First-principles data

AlAsSe [P2<sub>1</sub>/m] by rev-vdW-DF2 → calculated electronic band gap 0.88 eV
hexagonal La<sub>2</sub>O<sub>2</sub>S, (0001) in-plane biaxial strain of +4.5%, no out-of-plane cell relaxation by B3PW91 → calculated electronic band gap 4.41 eV
La<sub>4</sub>Ti<sub>3</sub>O<sub>12</sub> [R-3], +1.6% (0001) biaxial strain by PBE0 → calculated electronic band gap 5.10 eV; vs measured: La4Ti3O12 (R-3): optical gap = 3.9 eV (at an unstated temperature, from a diffuse-reflectance Tauc plot, on a powder)
V<sub>5</sub>Ge [P-62m] by HISS → calculated electronic band gap 0.00 eV